{"formula": "HfSn₃O₈", "sg": "I4̄2m", "case": "at p = 2.5 GPa", "xc": "r2SCAN", "hole effective mass (harmonic mean over directions) [m₀]": 1.567}
{"formula": "AgCuIn", "sg": "P3m1", "xc": "PBE", "near-Fermi-level density of states (DOS, window half-width ≈ 0.2 eV) [states/eV per atom]": 0.272, "average electron speed at the Fermi level [10⁵ m/s]": 10.86}
{"formula": "Ba₂SrTi₃O₉", "sg": "P4/mmm", "case": "+1% [001] uniaxial strain, lateral dimensions fixed", "xc": "PBE", "total energy per atom referenced to zero strain [meV atom⁻¹]": 1.123, "stress along the uniaxial loading direction (positive for tension) [GPa]": 2.752}
{"formula": "zinc-blende aluminium phosphide", "sg": "F4̄3m", "case": "+3% biaxial (111) strain at constant perpendicular cell length", "measured": "unstrained AlP (sphalerite, F-43m): zone-centre TO phonon = 439 cm⁻¹ (298 K)", "xc": "PBEsol", "remark": "without LO-TO splitting", "highest optical phonon frequency at Γ [1/cm]": 411}
{"formula": "CoFe", "sg": "Cmmm", "xc": "AM05", "remark": "doubtful: it includes the strain energy of another functional's geometry", "E − E(Pmm2) [meV atom⁻¹]": -2.00}
{"formula": "half-Heusler TaFeSb", "measured": "band gap = 0.53 eV (room-temperature FTIR reflectance)", "xc": "WC", "calculated VBM–CBM gap [eV]": 0.86}
{"formula": "TiSnS₄", "sg": "P3̄m1", "case": "+0.8% biaxial strain parallel to (0001)", "xc": "PBE+D3(BJ)", "remark": "without LO-TO splitting", "highest optical phonon frequency at Γ [1/cm]": 367}
{"formula": "ZnTe (zinc telluride)", "sg": "F4̄3m", "measured": "bulk modulus = 51 GPa", "xc": "PBEsol", "bulk modulus K [GPa]": 51}
{"formula": "MnCoP", "sg": "P6̄2m", "xc": "MACE-MPA-0 (machine-learned potential)", "remark": "without LO-TO splitting", "highest optical phonon frequency at Γ [1/cm]": 392}
{"formula": "L12 Fe₃Pt", "sg": "Pm3̄m", "case": "+1% biaxial strain parallel to (001)", "xc": "CHGNet 0.3.0 (machine-learned potential)", "remark": "without LO-TO splitting", "highest optical phonon frequency at Γ [1/cm]": 115}
{"formula": "CoRuAl₂", "sg": "P4/mmm", "case": "uniaxial strain ∥ [001]: +3%", "xc": "PBEsol", "average transverse strain [%]": -0.914}
{"formula": "CaMnSSe", "sg": "Cm", "xc": "PBEsol", "conduction-band effective mass [m₀]": 0.61}
{"formula": "Hf₂MoCN₂", "sg": "P3m1", "case": "-1.5% biaxial strain parallel to (0001)", "xc": "revPBE", "near-Fermi-level density of states (DOS, window half-width ≈ 0.2 eV) [states/eV per atom]": 0.345}
{"formula": "In5GaP6", "sg": "Pm", "case": "-3% uniaxial strain along [010]", "xc": "HSE06@PBE", "calculated lowest direct bandgap [eV]": 1.419}
{"formula": "GeSiC2", "sg": "P-6m2", "case": "+1% uniaxial strain along [0001], other dimensions held", "xc": "PBEsol+D3(BJ)-ATM", "conduction-band effective mass [m₀]": 0.36}
{"formula": "ZnGeAs₂ (zinc germanium arsenide)", "sg": "R3m", "xc": "PBE", "near-Fermi-level density of states (DOS, window half-width ≈ 0.2 eV) [states/eV per atom]": 0.173, "average electron speed at the Fermi level [10⁵ m/s]": 4.412, "Hill shear modulus [GPa]": 27.43, "VRH-averaged elastic modulus E [GPa]": 70.85, "E − E(I4̄2d) [meV atom⁻¹]": 57.42, "Poisson's ratio from the Hill-averaged bulk and shear moduli": 0.291}